Computed values

1. ZrPtGe2 (P4/nmm): r2SCAN meta-GGA cell volume per atom 17.4 Å^3/atom
2. 1T-niobium disulphide: optPBE-vdW cell volume per atom 20.2 Å^3/atom
3. BeMgSe₂ (P4̄m2): r2SCAN meta-GGA cell volume per atom 21.5 Å^3/atom
4. A15 iron: DFT (PBEsol) cell volume per atom 10.9 Å^3/atom; vs expt.: Fe (Im-3m): volume 11.73 Å³/atom (diffraction)
5. Mg₂Y₂LuIn (P3̄m1): DFT (PBEsol) cell volume per atom 25.4 Å^3/atom
6. YPt₂In (Fm3̄m): SevenNet-0 (machine-learned potential) cell volume per atom 19.8 Å^3/atom
7. KO₈ (F222): r2SCAN meta-GGA cell volume per atom 15.1 Å^3/atom
8. Rb₂NaRhI₄Br₂ (C2/m): PET-MAD-S 1.6 (machine-learned potential) cell volume per atom 37.7 Å^3/atom
9. mercury peroxide (Pa3̄), external pressure of 15 GPa: MACE-MPA-0 (machine-learned potential) cell volume per atom 12.8 Å^3/atom; vs expt.: HgO2 (Pbca) at ambient pressure: volume 14.62 Å³/atom (diffraction)
10. zinc blende cadmium selenide, +2.4% isotropic strain within the (110) plane: Stillinger-Weber (force field) cell volume per atom 28.6 Å^3/atom; vs expt.: unstrained CdSe (P63mc): volume 28.05 Å³/atom (diffraction)
11. Ti₃In (Pmmn): DFT (PBEsol) cell volume per atom 17.5 Å^3/atom
12. Ti₄S₅ (I4/m): TM cell volume per atom 16.0 Å^3/atom
13. chalcopyrite copper gallium selenide: DFT (PBEsol) cell volume per atom 21.5 Å^3/atom; vs expt.: volume 21.76 Å³/atom (293 K, diffraction)
14. FeGeN₂ (P6₃/mmc): DFT (PBEsol) cell volume per atom 10.0 Å^3/atom
15. L12 niobium trialuminide: DFT (PBEsol) cell volume per atom 15.6 Å^3/atom
16. IrZnCuGa (F4̄3m): DFT (PBEsol) cell volume per atom 13.3 Å^3/atom
17. Fe2IrAu (C2/m): HSE06 hybrid DFT cell volume per atom 14.4 Å^3/atom
18. KIrS₂ (R3m), ε_[0001] = +1.5%, uniaxial: PET-OMAD-S+D3(BJ) (machine-learned potential) cell volume per atom 19.1 Å^3/atom
19. ordered LaIrGe₀.₅Si₀.₅ (P4mm): PET-MAD-S 1.6 (machine-learned potential) cell volume per atom 22.1 Å^3/atom
20. Na2HOBr (P21/m): DFT-LDA cell volume per atom 15.3 Å^3/atom
21. Ru₂AuGa₄ (I4/mmm): BEEF-vdW cell volume per atom 16.5 Å^3/atom
22. RhPdZnGe (P4mm): r2SCAN meta-GGA cell volume per atom 14.1 Å^3/atom
23. TiO2(B) (C2/m), -0.5% uniaxial strain along [010]: PET-MAD-S 1.6 (machine-learned potential) cell volume per atom 11.9 Å^3/atom; vs expt.: unstrained TiO2 (P42/mnm): volume 10.40 Å³/atom (diffraction)
24. ordered BCl₀.₅Br₂.₅ (Pm), external pressure of 4 GPa: r²SCAN+D3(BJ) cell volume per atom 23.4 Å^3/atom
25. ordered In₀.₇₅Ga₀.₂₅N (I4̄2m): DFT (PBEsol) cell volume per atom 14.4 Å^3/atom
26. SnPbSi (P3̄m1): HSE06 hybrid DFT cell volume per atom 31.5 Å^3/atom
27. MoZn₂Ga (P4/mmm): BLYP cell volume per atom 15.3 Å^3/atom
28. PbGe (Pmma): r2SCAN meta-GGA cell volume per atom 31.9 Å^3/atom
29. KAgTe (P4/nmm): r2SCAN meta-GGA cell volume per atom 30.6 Å^3/atom
30. Pd₂CuSn (P4/mmm): HSE06 hybrid DFT cell volume per atom 15.4 Å^3/atom
31. ordered Sn₀.₁Ge₀.₁Si₀.₈ (Cm): DFT (PBEsol) cell volume per atom 21.5 Å^3/atom
32. Ga6N5As (P31m): DFT (PBEsol) cell volume per atom 12.8 Å^3/atom